* BaSrMn2O6 (space group P-6m2): DFT (PBE) (remark: not the ground state; doubtful: it includes the strain energy of another functional's geometry) formation energy referenced to the P63/mmc phases of BaMnO3 and SrMnO3 10.57 meV/atom
* Nb2WCN2 (space group P3m1), neutral O_{i} defect, 24-atom cell, from the pure elements: DFT (PBEsol) E_f 3.58 eV
* omega-Zr(0001), 14.5 Å film: vdW-DF-cx (remark: doubtful: it includes the strain energy of another functional's geometry) surface formation energy 2.46 J/m² [expt.: Zr (α (hcp), P63/mmc): mean surface energy 1.9 J/m²]
* double perovskite Ba2CaOsO6(110), 6.0 Å film: DFT (PBE) highest spin moment of any atom 0.724 μ_B
* Ga5AlSb6 (space group C222): DFT (PBEsol) unit-cell parameter a 6.124 Å, b lattice parameter 18.35 Å, c 6.124 Å
* MoO3-II (space group P21/m): GLLB-SC computed lowest direct band-gap energy E_dir 4.128 eV [expt.: MoO3 (orthorhombic alpha-MoO3, Pnma): smallest direct gap 3.2 eV (nanostructure, diffuse reflectance spectroscopy)]
* W2HfMoSe8 (space group P1): r2SCAN+D3(BJ) mean bond length at the Hf site for 6-fold coordination 2.614 Å
* ZrVS4, ultrathin sheet: BLYP magnetic moment 0.17 μB/atom
* B2 MgAu(110), 9.2 Å film: DFT-LDA surface formation energy 1.27 J/m²
* Si2GeSn (space group P3m1): rev-vdW-DF2 (remark: doubtful: the average over energy may be far from the value at the Fermi level itself, and can even change the other way) DOS near EF (about ±0.4 eV) 0.147 states/eV per atom
* TiVC2 (space group R-3m), neutral C_{i} defect, 28-atom cell, from the pure elements: PET-MAD-S 1.6 (machine-learned potential) E_f 2.70 eV
* Ga2Al3Sb5(11-20) (space group Cm), 8.7 Å film: PET-MAD-S 1.6 (machine-learned potential) surface formation energy 0.63 J/m²
* Zn5S3Se2 (space group C2): PET-OMat-S+D3(BJ) (machine-learned potential) volume 20.7 Å³/atom
* Sb2RuFeO6 (space group R3): MACE-MPA-0 (machine-learned potential) elastic tensor component C11 104.1 GPa, elastic tensor component C12 72.53 GPa, elastic tensor component C13 11.83 GPa, elastic tensor component C33 71.70 GPa, elastic tensor component C44 10.80 GPa, highest Γ-point phonon frequency of the simulation cell 598.5 cm⁻¹
* SiPb (space group P63mc), Sb substituting for Pb, 1 in 18: DFT (PBE) DOS near EF (about ±0.4 eV) 0.186 states/eV per atom
* orthorhombic tridymite (SiO2) (space group C222_1), (110) facet, 13.2 Å film: PBE+D3(BJ) computed lowest direct band-gap energy E_dir 1.622 eV [expt.: bulk SiO2 (P42/mnm): optical gap 8.75 eV (single crystal, 290 K, optical absorption threshold)]